Calculated properties

At the DFT (PBEsol) level, D0a NbNi3 (-1.2% (010) biaxial strain) shows a DOS near E_F (about ±0.2 eV) of 0.656 states/eV per atom, a strain energy of 5.090 meV per atom and a half-trace of the in-plane stress tensor (compression negative) of -5.265 GPa.
At the DFT (PBEsol) level, CdAl intermetallic (No. 166) shows a shear sound speed (polycrystalline) of 1.741 km/s and a Debye temperature Θ_D from the average sound velocity of 219.2 K.
At the rev-vdW-DF2 level, Cd8Se7Te (No. 12) shows a DOS near E_F (about ±0.4 eV) of 0.352 states/eV per atom.
At the DFT (PBE) level, Li2TaNbO6 (lithium tantalum niobium oxide) (No. 5) (-1.5% (001) biaxial strain) shows a maximum first-shell bond length around niobium of 2.044 Å and an out-of-plane strain ε_⊥ for the (001) orientation of -0.700 %.
According to DFT (PBE), HfWN2 (hafnium tungsten nitride) (No. 187) (constrained to the VWN2 lattice) has a DOS near E_F (about ±0.2 eV) of 0.210 states/eV per atom and a mean carrier speed at the Fermi energy of 3.135 10⁵ m/s.
According to DFT (PBEsol), ScInN2 (scandium indium nitride) (No. 166) (+2% (11-20) biaxial strain) has an a-axis lattice constant of 3.289 Å, a lattice constant c of 15.86 Å, a density ρ of 6.393 g/cc, a ⟨d_NN⟩ of 2.271 Å, a shortest Sc–X distance (X in the first shell) of 2.251 Å and a maximum first-shell bond length around scandium of 2.285 Å.
According to optB88-vdW, rock-salt yttrium mononitride has a modulus of rigidity (Hill average) of 125.0 GPa, a Hill-averaged Young's modulus of 299.5 GPa, a c11 of 333.0 GPa, a c12 of 81.78 GPa and a c44 of 124.5 GPa.
According to DFT (PBEsol), 4H-barium ruthenium trioxide (No. 194) (+3% (0001) biaxial strain, out-of-plane dimension fixed) has a ⟨d_NN⟩ of 2.188 Å, a shortest O–X distance (X in the first shell) of 1.999 Å and a maximum first-shell bond length around oxygen of 2.015 Å.
At the vdW-DF2 level, WAg intermetallic (No. 65) shows a DOS near E_F (about ±0.2 eV) of 0.727 states/eV per atom and a mean carrier speed at the Fermi energy of 5.599 10⁵ m/s.
According to DFT (PBE), alpha-cristobalite silicon dioxide (No. 92) (+1% [110] uniaxial strain) has a wavenumber of the lowest-lying optical phonon at the Brillouin zone centre (negative if imaginary) of 16.93 cm^-1, an average high-frequency dielectric constant of 2.208 and a zero-frequency electronic refractive index (directional average) of 1.486. As measured, unstrained SiO2 (P41212) has an electronic permittivity of 2.21 (in the basal plane). As measured, unstrained SiO2 (low-cristobalite, P41212) has a refractive index of 1.487 (at 589 nm, 298 K, synthetic, mean index, white light, immersion).
According to DFT (PBEsol), HfZrTiN3 (hafnium zirconium titanium nitride) (No. 156) has a DOS near E_F (about ±0.2 eV) of 0.339 states/eV per atom.
At the DFT (PBEsol) level, wurtzite gallium(III) phosphide (+1% [1-100] uniaxial strain) shows an atomic volume of 20.2 Å^3/atom. In the lab, unstrained GaP (F-43m) shows a volume of 20.24 Å³/atom (diffraction).
According to r2SCAN meta-GGA, bcc elemental tin (No. 229) (remark: doubtful: it includes the strain energy of another functional's geometry) has a total-energy difference E − E_Pm-3m of 112.8 meV per atom.
At the MACE-MPA-0 (machine-learned potential) level, ZrPtNiSi2 (zirconium platinum nickel silicide) (No. 119) shows an atomic volume of 14.8 Å^3/atom.
At the LDA (VWN) level, Co2Ag intermetallic (No. 164) shows a magnetization M of 1.10 Bohr magnetons per atom.
According to SCAN, AuIn2 intermetallic (No. 225) has a DOS near E_F (about ±0.2 eV) of 0.293 states/eV per atom and a mean carrier speed at the Fermi energy of 12.59 10⁵ m/s.
According to r2SCAN meta-GGA, In3GaTe4 (I-42m) has an atomic volume of 32.2 Å^3/atom.
At the MACE-MPA-0 (machine-learned potential) level, Si3N2P2 (Pm) shows a bulk modulus B of 62 GPa.
At the GW (G0W0 from PBE) level, wurtzite magnesium telluride (-4.5% (0001) biaxial strain) shows a computed direct gap E_g,dir of 3.535 eV. When unstrained MgTe (β, wurtzite, P63mc) is measured, the band gap is 3.49 eV (direct).
According to PET-MAD-S 1.6 (machine-learned potential), WSe3 (Pm-3m) has a wavenumber of the lowest-lying optical phonon at the Brillouin zone centre (negative if imaginary) of -75.69 cm^-1.
According to r2SCAN+D4, Mg5Zn2O7 (magnesium zinc oxide) (No. 12) (+4.5% [010] uniaxial strain) has an electron effective mass m* of 0.33 m₀.
According to r2SCAN meta-GGA, NiBe3 (Pm-3m) has a computed band gap E_g of 0.00 eV.
According to DFT (PBEsol), BaMnSb2 (barium manganese antimonide) (No. 139) (+2.4% (001) biaxial strain) (remark: not the ground state) has a DOS near E_F (about ±0.2 eV) of 0.729 states/eV per atom, a spin polarisation of the electronic states near the Fermi level of -12.66 % and a highest spin moment of any atom of 3.697 μ_B. When BaMnSb2 (I4/mmm) is measured, the ordered moment is 3.95 μB (for Mn, at 4 K, by neutron diffraction, on a single crystal).
At the r2SCAN meta-GGA level, Li4ZrCO6 (No. 5) (at a pressure of 16 GPa) (remark: doubtful) shows an a-axis lattice constant of 9.070 Å.
According to PBE+U, KLi7Fe2O6 (potassium lithium iron oxide) (No. 12) has a highest spin moment of any atom of 3.650 μ_B.
At the DFT (PBEsol) level, HfZrTi2O8 (hafnium zirconium titanium oxide) (No. 6) (-0.75% [010] uniaxial strain) shows an a-axis lattice constant of 6.095 Å, a b lattice parameter of 3.822 Å, a lattice constant c of 9.404 Å, a density ρ of 3.741 g/cc, a ⟨d_NN⟩ of 1.889 Å and a shortest Ti–X distance (X in the first shell) of 1.773 Å.
At the DFT (PBEsol) level, Ca2AgSn (Amm2) shows a DOS near E_F (about ±0.2 eV) of 0.486 states/eV per atom and a mean carrier speed at the Fermi energy of 4.323 10⁵ m/s.
At the DFT-LDA level, FeSbS2Te2 (No. 187) shows a DOS near E_F (about ±0.2 eV) of 0.684 states/eV per atom, a spin polarisation of the electronic states near the Fermi level of -10.26 % and a highest spin moment of any atom of 1.254 μ_B.
At the GW (G0W0 from PBE) level, h-boron nitride (No. 194) (-2% (0001) biaxial strain) shows a computed band gap E_g of 5.29 eV. Experiment gives unstrained BN (hexagonal, P63/mmc) a band gap of 5.9 eV.
According to MACE-MPA-0 (machine-learned potential), Zn6GaAl3O12 (Cm) has a modulus of rigidity (Hill average) of 53.06 GPa and a Hill-averaged Young's modulus of 143.6 GPa.
At the r2SCAN meta-GGA level, LaScSi2O7 (No. 5) (+0.8% (010) biaxial strain) shows a computed band gap E_g of 5.15 eV.
According to DFT-LDA, zinc tin trioxide (No. 12) (-1.5% [001] uniaxial strain) has a strain energy of 0.953 meV per atom and a tension-positive uniaxial stress of -1.521 GPa.